At the PET-MAD-S 1.6+D3(BJ) (machine-learned potential) level, anti-La2O3-type Mg3Sb2 (-1.5% uniaxial strain along [11-20], other dimensions held) (remark: without LO-TO splitting) shows an ω_max(Γ) of 259 cm^-1.
Experiment gives BP (zinc blende, F-43m) a highest zone-centre phonon of 794 cm⁻¹ (300 K, Raman scattering). At the PBE+D3 level, wurtzite BP (remark: without LO-TO splitting) shows an ω_max(Γ) of 822 cm^-1.
At the MACE-MPA-0 (machine-learned potential) level, TiRhAl2 (space group P4/mmm, #123) (on the lattice of TiAgAl2) (remark: without LO-TO splitting) shows an ω_max(Γ) of 286 cm^-1.
According to r2SCAN, ordered Ta0.5Nb0.5C (space group P-6m2, #187) (remark: without LO-TO splitting) has an ω_max(Γ) of 673 cm^-1.
At the PBEsol level, elpasolite Cs2NaInF6 (remark: without LO-TO splitting) shows an ω_max(Γ) of 472 cm^-1.
At the PET-MAD-S 1.6 (machine-learned potential) level, TiSiC2 (space group P3m1, #156) (remark: without LO-TO splitting) shows an ω_max(Γ) of 787 cm^-1.
According to PBEsol, PtNiAl3 (space group P3m1, #156) (remark: without LO-TO splitting) has an ω_max(Γ) of 385 cm^-1.
When SrO (Fm-3m) is measured, the highest zone-centre phonon is 224.2 cm⁻¹ (TO mode). At the PBE level, rock-salt SrO (remark: without LO-TO splitting) shows an ω_max(Γ) of 191 cm^-1.
At the PET-OMAD-S (machine-learned potential) level, BaClI (space group P4/nmm, #129) (remark: without LO-TO splitting) shows an ω_max(Γ) of 183 cm^-1.
At the PET-OMAD-S (machine-learned potential) level, B2 CoAl (at 9 GPa) (remark: without LO-TO splitting) shows an ω_max(Γ) of 365 cm^-1.
According to PET-OMAD-S (machine-learned potential), famatinite-type In0.25Ga0.75P (remark: without LO-TO splitting) has an ω_max(Γ) of 370 cm^-1.
According to PBEsol, wurtzite MgSe (remark: without LO-TO splitting) has an ω_max(Γ) of 289 cm^-1.
Experimentally, BeSe (F-43m) has a highest zone-centre phonon of 501 cm⁻¹ (film, Raman scattering). According to PBEsol, zinc-blende BeSe (remark: without LO-TO splitting) has an ω_max(Γ) of 511 cm^-1.
According to r2SCAN, TaWC (space group P3m1, #156) (remark: without LO-TO splitting) has an ω_max(Γ) of 661 cm^-1.
At the PET-OMAD-S (machine-learned potential) level, YGa2 (space group P6/mmm, #191) (-0.75% biaxial strain in the (11-20) plane) (remark: without LO-TO splitting) shows an ω_max(Γ) of 279 cm^-1.
According to GFN1-xTB (tight binding), TiN (+2.4% uniaxial strain along [111]) (remark: without LO-TO splitting) has an ω_max(Γ) of 277 cm^-1.
In experiments on unstrained CaF2 (fluorite, Fm-3m), the highest zone-centre phonon is 320 cm⁻¹ (Raman spectroscopy). According to PBEsol, CaF2 (space group Fm-3m, #225) (+1.5% uniaxial strain along [001]) (remark: without LO-TO splitting) has an ω_max(Γ) of 321 cm^-1.
At the PET-MAD-S 1.6 (machine-learned potential) level, B2AsSb (space group P-4m2, #115) (+3.6% biaxial strain in the (001) plane) (remark: without LO-TO splitting) shows an ω_max(Γ) of 659 cm^-1.
At the PET-OMAD-S (machine-learned potential) level, SrGaSnH (space group P3m1, #156) (remark: without LO-TO splitting) shows an ω_max(Γ) of 1172 cm^-1.
At the PBEsol level, HfRuN (space group P3m1, #156) (remark: without LO-TO splitting) shows an ω_max(Γ) of 498 cm^-1.
According to MACE-MPA-0 (machine-learned potential), tetragonal YC2 (space group I4/mmm) (remark: without LO-TO splitting) has an ω_max(Γ) of 1647 cm^-1.
According to PBEsol, CsCl-type LuAu (remark: without LO-TO splitting) has an ω_max(Γ) of 91 cm^-1.
According to PET-MAD-S 1.6 (machine-learned potential), HfZrTi2N4 (space group I-4m2) (remark: without LO-TO splitting) has an ω_max(Γ) of 546 cm^-1.
According to PET-OMAD-S (machine-learned potential), PtS (space group P42/mmc) (remark: without LO-TO splitting) has an ω_max(Γ) of 461 cm^-1.